| crystal | space group | case | measured | method | remark | result |
|---|---|---|---|---|---|---|
| cubic BAs | F-43m | +2% biaxial strain in the (001) plane | unstrained BAs (zincblende, F-43m): band gap 1.82 eV | HSE06+D3(BJ) | - | calculated bandgap 1.42 eV |
| NbSiAs | P4/nmm | -3.6% biaxial strain in the (001) plane | unstrained NbSiAs (PbFCl type, P4/nmm): band gap 0 eV (a metal, no gap) | PBE | - | calculated bandgap 0.00 eV |
| tetragonal MoRuTi2 | P4/mmm | - | - | SevenNet-l3i5 (machine-learned potential) | without LO-TO splitting | top zone-centre optical mode 260 1/cm |
| tetragonal lithium zinc thiophosphate | I-4 | P = 4.5 GPa | LiZnPS4 (I-4) at ambient pressure: volume 20.96 Å³/atom (diffraction) | PET-MAD-S 1.6+D3(BJ) (machine-learned potential) | - | mean atomic volume 18.7 Å³ per atom |
| tetragonal CHfSiZr | P4/mmm | - | - | PET-OMat-S (machine-learned potential) | - | K0 150 GPa |
| cubic palladium | Fm-3m | - | longitudinal speed of sound 4372 m/s (polycrystal, 293 K), transverse speed of sound 1900 m/s (fcc), Debye temperature 274 K (compiled low-temperature limit) | SevenNet-l3i5 (machine-learned potential) | - | polycrystalline longitudinal sound velocity 4.554 km/s; polycrystalline transverse sound velocity 2.156 km/s; θD from the mean sound velocity 289.9 K |
| cubic FI3Na4 | Pm-3m | - | - | PBEsol | - | calculated bandgap 3.69 eV |
| orthorhombic copper dialuminide | Cmcm | - | - | PW91 | - | N(E) within ~0.2 eV of EF 0.340 states/eV per atom |
| tetragonal AlGaLi2Te4 | I-4 | - | - | PBEsol | - | theoretical density 4.377 g/cm3; average nearest-neighbour interatomic distance 2.651 Å; unit-cell parameter a 6.331 Å; lattice constant c 11.76 Å; average distance between Ga and its 4 nearest neighbours 2.625 Å; average distance between Al and its 4 nearest neighbours 2.623 Å |
| zinc-blende boron phosphide | - | (001)-plane biaxial strain: +1.5% | unstrained BP (zinc-blende, F-43m): electronic permittivity 8.2; unstrained BP (zincblende, F-43m): refractive index 3.1 (visible range) | PBEsol | - | lowest optical-branch frequency at the BZ center (negative for an imaginary mode) 791.7 1/cm; average high-frequency dielectric constant 9.329; long-wavelength refractive index n∞ averaged over polarisation directions 3.054; optical birefringence (extraordinary minus ordinary) -0.056 |
| wurtzite AlN | P63mc | +2% biaxial strain in the (0001) plane, other dimensions held | - | MEAM (force field) | - | strain-induced change in total energy 13.06 meV/atom; half-trace of the in-plane stress tensor (compression negative) 9.514 GPa |
| w-BN | P63mc | - | bulk modulus 400 GPa (wurtzite, 300 K) | PBE | - | K0 374 GPa |
| AlB2-type tantalum diboride | P6/mmm | - | volume 8.93 Å³/atom (diffraction) | PET-OMAD-S (machine-learned potential) | - | mean atomic volume 9.0 Å³ per atom |
| TaV2N3 | P-6m2 | - | - | PBEsol | - | K0 352 GPa |
| tetragonal CuNi | P4/mmm | constrained to the AuCu lattice | - | PBE | - | N(E) within ~0.2 eV of EF 1.545 states/eV per atom; mean carrier speed at the Fermi energy 2.152 10⁵ m/s; electron spin polarization in an energy window around EF -71.71 %; maximum site-projected spin moment 0.407 Bohr magnetons |
| HfF2 | I4/mmm | - | - | PBEsol | - | N(E) within ~0.2 eV of EF 0.543 states/eV per atom; mean carrier speed at the Fermi energy 3.739 10⁵ m/s; intraband plasma frequency ωp (isotropic average) 4.431 eV; Drude ħω_p (ab-plane component) 3.056 eV; c-axis Drude plasma frequency 6.341 eV; direction-averaged ρλ 10.79 10⁻¹⁶ Ω m² |
| WMoC | P3m1 | - | - | PBEsol | - | unit-cell parameter a 3.031 Å; lattice constant c 4.636 Å; theoretical density 13.14 g/cm3; average nearest-neighbour interatomic distance 2.106 Å |
| cubic potassium tantalate | Pm-3m | P = 6 GPa | KTaO3 (cubic perovskite, Pm-3m) at ambient pressure: Debye temperature 594 K (from elastic constants, low-temperature limit) | PET-OMAD-S (machine-learned potential) | - | polycrystalline longitudinal sound velocity 7.324 km/s; polycrystalline transverse sound velocity 4.198 km/s; θD from the mean sound velocity 601.6 K |
| PtCu2Al | P-3m1 | - | - | PBEsol | - | K0 174 GPa |
| tetragonal hafnium dihydride | - | - | formation enthalpy -133 kJ/mol (298 K) | r2SCAN | - | formation energy per atom -0.53 eV per atom |
| AuCu3-type In3Sc | - | - | - | r2SCAN | - | N(E) within ~0.2 eV of EF 0.465 states/eV per atom; mean carrier speed at the Fermi energy 6.138 10⁵ m/s; intraband plasma frequency ωp (isotropic average) 6.279 eV; direction-averaged ρλ 10.75 10⁻¹⁶ Ω m² |
| WC-type tantalum nitride | - | - | - | PBEsol | without LO-TO splitting | top zone-centre optical mode 557 1/cm |
| kotulskite (PdTe) | P63/mmc | +1.5% biaxial strain in the (0001) plane | unstrained PdTe (NiAs type, P63/mmc): a = 4.152, c = 5.672 Å (298 K); unstrained PdTe (kotulskite, nickeline type, P63/mmc): density 9.18 g/cm³ | PBEsol | - | unit-cell parameter a 4.222 Å; lattice constant c 5.535 Å; theoretical density 9.097 g/cm3; average nearest-neighbour interatomic distance 2.785 Å; d_min(Te–first shell) 2.803 Å; maximum first-shell bond length around tellurium 2.803 Å |
| rhombohedral sodium azide | R-3m | - | - | PBEsol | doubtful | lowest optical-branch frequency at the BZ center (negative for an imaginary mode) 124.0 1/cm |
| B2 RhY | Pm-3m | - | - | LDA | without LO-TO splitting | top zone-centre optical mode 147 1/cm |
| NaAlGe | P4/nmm | - | volume 21.46 Å³/atom (diffraction) | PET-OMat-S (machine-learned potential) | - | mean atomic volume 21.8 Å³ per atom |
| rhombohedral CdK4P2 | R-3m | - | - | PBEsol | - | mean atomic volume 34.7 Å³ per atom |
| rock-salt hafnium carbide | Fm-3m | - | bulk modulus 241 GPa (298 K) | PBEsol | - | K0 255 GPa |
| Ta2WRu | P4/mmm | - | - | LDA | - | mean atomic volume 15.7 Å³ per atom |
| tetragonal Al4CuRu | I422 | - | - | PET-OMAD-S (machine-learned potential) | doubtful: the cell is unstable against strain in DFT | second-order elastic constant C44 41.79 GPa; Voigt-Reuss-Hill Poisson ratio ν_VRH 0.366 |
| tetragonal BInN2 | P-4m2 | - | - | SevenNet-0 (machine-learned potential) | - | Voigt–Reuss–Hill shear modulus 58.03 GPa; Young's modulus E in the Hill approximation 156.4 GPa; second-order elastic constant C11 293.9 GPa; second-order elastic constant C12 79.99 GPa; second-order elastic constant C13 124.3 GPa; second-order elastic constant C33 303.7 GPa |
| cubic barium chloride | Fm-3m | - | - | LDA | without LO-TO splitting | top zone-centre optical mode 174 1/cm |